Calculated properties

We ran DFT-PBE on FePt₂Ni₄ intermetallic (space group R3̄m) and found that its a is 2.653 Å, its c is 43.94 Å, its mass density is 12.66 g/cc, its ⟨dNN⟩ is 2.550 Å, its d_min(Pt–first shell) is 2.653 Å and its distance from Pt to its farthest first-shell neighbor is 2.690 Å.

We ran DFT-r2SCAN on GaIn₃N₃As (space group Pm) (-3.6% uniaxial strain along [100]) and found that its electronic DOS in a window of about ±0.2 eV centered on the Fermi energy is 0.089 states/eV per atom, its total energy per atom referenced to zero strain is 12.71 meV atom⁻¹ and its uniaxial stress (tension positive) is -6.372 GPa.

We ran DFT-PBE on ordered Ge₀.₆₂₅Si₀.₃₇₅ (space group P3m1) (+1.5% biaxial strain in the (0001) plane, other dimensions held) (remark: doubtful: the gap is so narrow that the bands may be crossed or inverted) and found that its computed direct band gap is 0.135 eV.

We ran HSE06@PBE on ordered Ga₀.₅Al₀.₅N (space group P3m1) (-2.4% biaxial strain in the (0001) plane) and found that its computed energy gap is 4.12 eV.

We ran GW (G0W0@PBE) on cubic Ba2BiTaO6 (space group Fm-3m) (+1.6% biaxial strain in the (001) plane) and found that its computed direct band gap is 3.582 eV. Measurements on Ba2BiTaO6 (R-3) find a band gap of 3.2 eV (film, 40 nm, optical absorption).

When the tin silicide SnSi₁₁ (space group C222) (+1.6% biaxial strain in the (001) plane) is calculated with DFT-r2SCAN, the a is 2.760 Å, the b-axis length is 6.967 Å, the c is 20.78 Å, the mass density is 3.554 g/cc, the ⟨dNN⟩ is 2.510 Å and the d_min(Sn–first shell) is 2.760 Å.

When Ga3As2Sb (space group P3m1) is calculated with DFT-r2SCAN, the elastic constant C44 is 36.75 GPa, the Hill-averaged Poisson ratio is 0.242, the hardness (Vickers, empirical estimate) is 6.094 GPa, the polycrystalline longitudinal sound velocity is 4.702 km/s, the shear sound speed (polycrystalline) is 2.743 km/s and the Debye temperature from elastic wave velocities is 310.6 K.

When the scandium yttrium aluminum nitride ScYAl₂N₄ (space group P4/mmm) is calculated with AM05, the direction-averaged hole mass mh (harmonic mean) is 0.268 m0.

We ran PBE+D3(BJ) on ordered CuIn₀.₅Ga₀.₅S₂ (space group I4̄) and found that its E_f is -0.60 eV atom⁻¹.

When the lithium beryllium arsenide LiBeAs (space group P6₃/mmc) is calculated with r²SCAN+D3(BJ), the computed direct band gap is 2.302 eV.

We ran DFT-PBEsol on TiTaAl₂ intermetallic (space group Pmmm) (at 1.5 GPa) and found that its volume is 15.9 A^3/atom.

When NiCu₂Al₃ intermetallic (space group Fmm2) is calculated with DFT-PBEsol, the electronic DOS in a window of about ±0.2 eV centered on the Fermi energy is 0.428 states/eV per atom.

When RbAgF3 (space group Pm-3m) (started as Pm-3m) is calculated with DFT-PBE, the volume is 17.6 A^3/atom. When RbAgF3 (I4/mcm) is measured, the volume is 16.94 Å³/atom (diffraction).

We ran DFT-PBE on the lithium cadmium carbide LiCdC₁₂ (space group P6/mmm) and found that its E_f is -0.08 eV atom⁻¹.

We ran DFT-r2SCAN on RhCo2 (space group P-3m1) and found that its net magnetic moment μ is 1.55 μB per atom.

We ran rev-vdW-DF2 on lead bromide (PbBr₂) (space group Cmce) (-0.5% biaxial strain in the (001) plane) and found that its volume is 36.2 A^3/atom. Experiment gives unstrained PbBr2 (Pnma) a volume of 30.34 Å³/atom (diffraction).